Simulation summary

Te-I was studied in LAK (remark: doubtful: it relaxed to a cell whose proportions differ from the given one's by over 8%; without LO-TO splitting), where its highest optical phonon frequency at Γ equals 154 cm^-1. As measured, Te (P3121) has a highest zone-centre phonon of 142 cm⁻¹ (Raman).
Within PBE, SiO2 in I41/amd (remark: without LO-TO splitting) is found to have a highest optical phonon frequency at Γ of 900 cm^-1. As measured, SiO2 (rutile (stishovite), P42/mnm) has a highest zone-centre phonon of 967 cm⁻¹ (Raman scattering).
Within PET-OMat-S+D3(BJ) (machine-learned potential), BiSbSeTe2 in R3m (+2.4% equibiaxial strain in (0001)) (remark: without LO-TO splitting) is found to have a highest optical phonon frequency at Γ of 164 cm^-1.
HfN in Fm-3m (at a pressure of 9 GPa) was studied in PET-OMat-S (machine-learned potential) (remark: without LO-TO splitting), where its highest optical phonon frequency at Γ equals 508 cm^-1.
SnCdGe2P4 in Cm was studied in PET-OMat-S (machine-learned potential) (remark: without LO-TO splitting), where its highest optical phonon frequency at Γ equals 349 cm^-1.
Within LDA, Ag2H2OSe in Pm (remark: doubtful: it relaxed to a cell whose proportions differ from the given one's by over 8%; without LO-TO splitting) is found to have a highest optical phonon frequency at Γ of 3388 cm^-1.
Within PET-OMat-S (machine-learned potential), MnFeCo3Pt3 in P4mm (remark: without LO-TO splitting) is found to have a highest optical phonon frequency at Γ of 246 cm^-1.
Within SevenNet-l3i5 (machine-learned potential), PdRu3Ge2Si2 in Pm (remark: without LO-TO splitting) is found to have a highest optical phonon frequency at Γ of 368 cm^-1.
Within Stillinger-Weber (force field), ZnHgS2 in P3m1 (remark: without LO-TO splitting) is found to have a highest optical phonon frequency at Γ of 449 cm^-1.
Zr2NbVSi4 in Pmmm was studied in PET-OMAD-S (machine-learned potential) (remark: without LO-TO splitting), where its highest optical phonon frequency at Γ equals 406 cm^-1.
Within EAM (force field), hcp Fe in P63/mmc (+3% uniaxial strain along [11-20], other dimensions held) (remark: without LO-TO splitting) is found to have a highest optical phonon frequency at Γ of 251 cm^-1.
Within PBE, GeSi5 in I-4m2 (-0.75% equibiaxial strain in (001)) (remark: without LO-TO splitting) is found to have a highest optical phonon frequency at Γ of 493 cm^-1.